Computed values

Q: What does GGA-PBE give for LiVF₄ (I4₁md, No. 109) (biaxial ε∥ = +2.4%, (100) plane) (remark: doubtful)?
A: The DOS near EF (about ±0.4 eV) is 0.501 states/eV per atom and the spin polarization near the Fermi level is 100 %.

Task: estimate the GGA-PBEsol result for Ba₂FeMoO₆ (P4/mmm, No. 123) (P4/mmm chemical order, 33% hetero-pairs).
Answer: DOS near EF (about ±0.4 eV) 0.311 states/eV per atom, spin polarization near the Fermi level -23.23 %, maximum spin magnetic moment on a single atom 3.331 μB and relative energy E_rel (reference: Fm3̄m ordering) 36.41 meV atom⁻¹
Experimentally, Ba2FeMoO6 (Fm-3m) has an ordered moment of 4.1 μB (for Fe, give or take 0.1, at 10 K, by neutron diffraction, on a powder).